Simulation summary

r²SCAN+rVV10 run on W(110) with Pt in a quarter of its top layer (remark: the added element's arrangement is assumed) finished: E_vac − E_F = 4.91 eV
r²SCAN+rVV10//rev-vdW-DF2 run on copper dialuminide (310) (I4/mcm), outer planes as cut: Al/Al/Cu2/Al at depths of 0.0/0.1/0.4/0.6 Å, axes: 6.0 × 6.0 × 4.9 Å (remark: not checked against measurements) finished: E_vac − E_F = 4.54 eV
RPBE//rev-vdW-DF2 run on titanium trialuminide (001) (I4/mmm), outer planes as cut: Al2/AlTi/Al2/AlTi at depths of 0.0/2.2/4.3/6.5 Å, axes: 3.8 × 3.8 × 8.6 Å (remark: not checked against measurements) finished: E_vac − E_F = 4.14 eV
DFT (PBEsol) run on ruthenium (P6_3/mmc), 2D triangular Ru_6 cluster adsorbed on the (0001) facet, unreconstructed, one layer high on the crystal's own sites, 6×6 cell, bounded by A steps (square microfacets) finished: E_vac − E_F = 4.78 eV
r²SCAN+rVV10 on rescaled PBEsol geometries run on copper (401) (Fm-3m), unreconstructed, vicinal to (100) (remark: not checked against measurements) finished: E_vac − E_F = 4.46 eV [expt.: Cu (Fm-3m): work function 4.48 eV (approximate, photoelectric threshold)]
LDA on rescaled PBEsol geometries run on nickel monoaluminide (Pm-3m), (100) surface, terminated by aluminum atoms,, unreconstructed (remark: not checked against measurements) finished: E_vac − E_F = 4.16 eV
RPBE//rev-vdW-DF2 run on iridium monosilicide (011) (Pnma), outer planes as cut: Si2/Si2/Ir2/Ir2 at depths of 0.0/1.1/1.9/2.1 Å, axes: 5.6 × 3.3 × 6.3 Å (remark: not checked against measurements) finished: E_vac − E_F = 4.52 eV [expt.: IrSi (Pnma): work function 5.08 eV (photoemission in UHV)]
rev-vdW-DF2 run on diplatinum silicide (103) (I4/mmm), outer planes as cut: Si/Pt/Pt/Si at depths of 0.0/0.4/1.3/1.8 Å, axes: 4.0 × 4.0 × 6.0 Å (remark: not checked against measurements) finished: E_vac − E_F = 5.01 eV [expt.: Pt2Si (I4/mmm): work function 5.6 eV (approximate mid-value of reported values)]